DFT results

Within DFT-PBE, BiCl$_{3}$ (Pm$\bar{3}$m) (+1% equibiaxial strain in (001)) is found to have a calculated energy gap of 1.27 eV.
HgSO$_{4}$ (F$\bar{4}$3m) was studied in hybrid DFT (HSE06), where its calculated energy gap equals 3.68 eV. In the lab, HgSO4 (Pmn21) shows a band gap of 4.13 eV (298 K, UV-Vis-NIR transmittance).
Ti$_{3}$Pb$_{2}$S$_{2}$ (R$\bar{3}$m) was studied in DFT-PBE, where its calculated energy gap equals 0.00 eV.
Within DFT-PBEsol, Co$_{4}$B$_{3}$ (C2/c) (uniaxially strained by +0.5% along [100]) is found to have a calculated energy gap of 0.00 eV.
Within optB88-vdW, PtPdCo$_{2}$Si$_{4}$ (Pm) (uniaxially strained by -1% along [010]) is found to have a calculated energy gap of 0.00 eV.
Within DFT-PBEsol, Pt$_{5}$Si$_{6}$ (C2/c) (at 6 GPa) is found to have a calculated energy gap of 0.00 eV.
Within BLYP, TiAlSb$_{2}$ (P$\bar{4}$m2) is found to have a calculated energy gap of 0.00 eV.
Within DFT (LDA), BeBrCl (Ima2) is found to have a calculated energy gap of 5.41 eV.
Within HSE06@PBE, HfSnO$_{4}$ (Cmmm) (-0.75% equibiaxial strain in (001)) is found to have a calculated energy gap of 4.25 eV.
Within B3LYP, scheelite-type AgTcO$_{4}$ is found to have a calculated energy gap of 2.91 eV.
Within PBE0@PBE, MgZnSe2 (P3m1) (-0.8% biaxial strain in the (0001) plane) is found to have a calculated energy gap of 3.40 eV.
Within optB86b-vdW, a two-dimensional (2D) nanosheet of Zr$_{2}$SSe$_{2}$Te is found to have a calculated energy gap of 0.00 eV.